Q: What does rMS-RPBEl give for roquesite (copper indium disulfide) (remark: doubtful: it includes the strain energy of another functional's geometry)?
A: The ΔE_f is -0.4 eV atom⁻¹.
Experiment gives it a formation enthalpy of -222 kJ/mol (give or take 0.034, from 902 to 1,110 K, by Knudsen-cell mass spectrometry).

Task: estimate the AM05 result for AgTlO2 in R-3m, rhombohedral (remark: doubtful: it includes the strain energy of another functional's geometry).
Answer: ΔE_f -0.5 eV atom⁻¹

Q: What does LDA give for V2W2BC3 in Cm, monoclinic (remark: doubtful: it includes the strain energy of another functional's geometry)?
A: The ΔE_f is 0.0 eV atom⁻¹.

Q: What does PET-MAD-S 1.6 (machine-learned potential) give for MgYAu2Zn2 in P-3m1, trigonal?
A: The ΔE_f is -0.6 eV atom⁻¹.

Q: What does PET-OMAD-S (machine-learned potential) give for La8Pt5AuPb2 in Fmm2?
A: The ΔE_f is -1.0 eV atom⁻¹.

Task: estimate the r2SCAN result for Ag2CdSiSTe3 in P1, triclinic.
Answer: ΔE_f -0.3 eV atom⁻¹

Task: estimate the r2SCAN result for FeB-type titanium monoboride.
Answer: ΔE_f -0.9 eV atom⁻¹
Experimentally, it has a formation enthalpy of -160.25 kJ/mol (298 K).

Task: estimate the PBEsol result for CaMgHg2Zn3S7 in Cm.
Answer: ΔE_f -0.8 eV atom⁻¹

Q: What does SevenNet-l3i5 (machine-learned potential) give for PtBiAs in P213, cubic?
A: The ΔE_f is -0.3 eV atom⁻¹.

Task: estimate the PBEsol result for Tl4C2Se5S in P1, triclinic.
Answer: ΔE_f 0.1 eV atom⁻¹

Q: What does PET-OMAD-S (machine-learned potential) give for Ag2SiSeTe2 in Cmc21, orthorhombic?
A: The ΔE_f is -0.1 eV atom⁻¹.

Task: estimate the r2SCAN+D3(BJ)-ATM+SOC result for Sr4SnP in P4/mmm, tetragonal (remark: doubtful: it includes the strain energy of another functional's geometry).
Answer: ΔE_f -0.9 eV atom⁻¹

Task: estimate the PBEsol result for Mg3Y3Ir2Au in P-62m, hexagonal.
Answer: ΔE_f -0.6 eV atom⁻¹

Task: estimate the r2SCAN+SOC result for Ta2Nb in I4/mmm, tetragonal (remark: doubtful: it includes the strain energy of another functional's geometry).
Answer: ΔE_f 0.0 eV atom⁻¹

Task: estimate the r2SCAN+rVV10 result for In3PAs2 in Pm, monoclinic (remark: doubtful: it includes the strain energy of another functional's geometry).
Answer: ΔE_f -0.4 eV atom⁻¹

Task: estimate the PBEsol result for HfZrMoS6 in P312, trigonal (remark: doubtful: it includes the strain energy of another functional's geometry).
Answer: ΔE_f -1.2 eV atom⁻¹

Task: estimate the r2SCAN result for Hf3Ir3Co3Al2In in Imm2, orthorhombic.
Answer: ΔE_f -0.8 eV atom⁻¹

Task: estimate the r2SCAN result for CdZn2O3 in Cmc21, orthorhombic (remark: doubtful: it includes the strain energy of another functional's geometry).
Answer: ΔE_f -1.5 eV atom⁻¹

Q: What does r2SCAN give for ZrAu2Al in P63/mmc?
A: The ΔE_f is -0.6 eV atom⁻¹.

Q: What does r2SCAN give for Co2Pt2Ni4Si3Ge in I4mm, tetragonal?
A: The ΔE_f is -0.4 eV atom⁻¹.

Task: estimate the rVV10 result for an ultrathin sheet of ZrSe2I2 in C2/m, monoclinic (1 layer thick).
Answer: ΔE_f -1.0 eV atom⁻¹

Q: What does r2SCAN give for SrYSb in I4/mmm, tetragonal?
A: The ΔE_f is -1.0 eV atom⁻¹.

Task: estimate the PBEsol result for Ti3Cu2 in I4/mmm.
Answer: ΔE_f -0.1 eV atom⁻¹

Task: estimate the HSE06 result for Rh2NiAl in Fm-3m, cubic (remark: doubtful: it includes the strain energy of another functional's geometry).
Answer: ΔE_f -0.8 eV atom⁻¹

Q: What does PBEsol give for YAgSn2S4 in P2/m, monoclinic?
A: The ΔE_f is -0.8 eV atom⁻¹.

Q: What does SevenNet-l3i5 (machine-learned potential) give for CaIrInGa2Al in Pmma?
A: The ΔE_f is -0.5 eV atom⁻¹.

Task: estimate the rSCAN result for C40 chromium disilicide in P6222, hexagonal (remark: doubtful: it includes the strain energy of another functional's geometry).
Answer: ΔE_f -0.2 eV atom⁻¹
When it is measured, the formation enthalpy is -23 kcal/mol, or -0.332 eV/atom (298 K).

Q: What does rVV10 give for an ultrathin sheet of Zr4TaS10 in C2/m, monoclinic (1 layer thick)?
A: The ΔE_f is -1.5 eV atom⁻¹.

Task: estimate the PBEsol result for Sc3Fe4Ge2Si2 in Immm (remark: not the ground state).
Answer: ΔE_f -0.7 eV atom⁻¹

Task: estimate the HSE06 result for CoNiCu6 in P3m1 (remark: doubtful: it includes the strain energy of another functional's geometry).
Answer: ΔE_f 0.0 eV atom⁻¹

Task: estimate the r2SCAN result for TiNi2Si2 in I4/mmm, tetragonal.
Answer: ΔE_f -0.6 eV atom⁻¹

Q: What does optPBE-vdW give for Y3RhPd2Ga3 in P-62m, hexagonal?
A: The ΔE_f is -0.9 eV atom⁻¹.